Calculated properties

formula, symmetry, system, functional, remark, result, measured
IrNiSi₄ (112̄0), "R3̄m, no. 166", 5.9 Å film, rev-vdW-DF2, -, theoretical band gap Eg 0.00 eV, -
BiLaTe, "Pnma, no. 62", -, r2SCAN, -, a-axis lattice constant 8.168 Å; lattice parameter b 4.461 Å; unit cell dimension c 10.98 Å, -
YZn₆Zr₅ (001), "Immm, no. 71", 21.2 Å film, r2SCAN+SOC, doubtful: it includes the strain energy of another functional's geometry, specific surface energy 1.80 J/m2, -
Hf2SnSe6, P-31m, "sheet, 4 layers", rVV10, -, cleavage energy 0.39 J/m2, -
BCaCuNi₃, "P6/mmm, no. 191", -, LDA, -, N(E) within ~0.4 eV of EF 0.379 states/eV per atom, -
ScCuGa2, P4/mmm, -, BEEF-vdW, -, N(E) within ~0.4 eV of EF 0.511 states/eV per atom, -
Au₃Ba₂Cu, "Fmmm, no. 69", "neutral V(Ba) (next to 10 Au and 2 Cu), 36-atom cell", r2SCAN, -, mean outward relaxation of the nearest neighbours around the defect 0.013 Å; maximum atomic displacement in the host lattice 0.090 Å, -
MgCd3S3Se, Cm, "(010) surface, 6.2 Å film", PBEsol, -, E_vac − E_CBM 3.93 eV, -
Cs₂F₄V (100), "I4/mmm, no. 139", 10.6 Å film, PBEsol, not the ground state, ionization potential 0.63 eV, -
orthorhombic tin selenide, "Pnma, no. 62", "ultrathin sheet, 2 layers", HSE06, -, E_vac − E_CBM 3.34 eV, "SnSe (orthorhombic (GeS-type, Pnma)): electron affinity 4.03 eV ((100) face, photoemission plus optical absorption)"
cobalt(II) selenide, "R3m, no. 160", "Bi(Se), 1 in 15", r2SCAN, -, N(E) within ~0.4 eV of EF 0.674 states/eV per atom, -
AsPSb₂Sr₆, "Pmm2, no. 25", -, PBEsol+D3, -, hole effective mass mh* harmonically averaged over directions 0.716 m₀; ω_max(Γ) of the simulation cell 235.7 cm^-1, -